Simulation summary

| compound | symmetry | case | method | volume [Å³/atom] | experimental value |
|---|---|---|---|---|---|
| rocksalt mercury polonide | - | - | r2SCAN+rVV10 | 30 | volume 30.52 Å³/atom (diffraction) |
| CoNiSi | No. 62 | - | r²SCAN | 10 | - |
| Cs$_3$LaF$_6$ | No. 148 | - | r²SCAN | 28 | - |
| PdSe$_6$Cl$_2$ | No. 14 | - | r2SCAN+rVV10 | 26 | - |
| Ba$_2$Be(BO$_3$)$_2$ | No. 5 | NSP calculation | r2SCAN+rVV10 | 14 | - |
| LiLaTc$_2$O$_6$ | No. 155 | - | r²SCAN | 12 | - |
| BaNi2Si4 | I4/mmm | - | PBE | 20 | - |
| Tl$_2$HgBr$_4$ | No. 55 | - | r2SCAN+rVV10 | 33 | - |
| Eu$_2$HF$_3$ | No. 31 | - | r²SCAN | 15 | - |
| CaFe$_2$SiN$_4$ | No. 31 | - | r²SCAN | 12 | - |
| BaCo2O4 | P21/m | - | HSE06 | 12 | - |
| disodium peroxide | No. 119 | - | r²SCAN | 13 | Na2O2 (P-62m): volume 12.48 Å³/atom (diffraction) |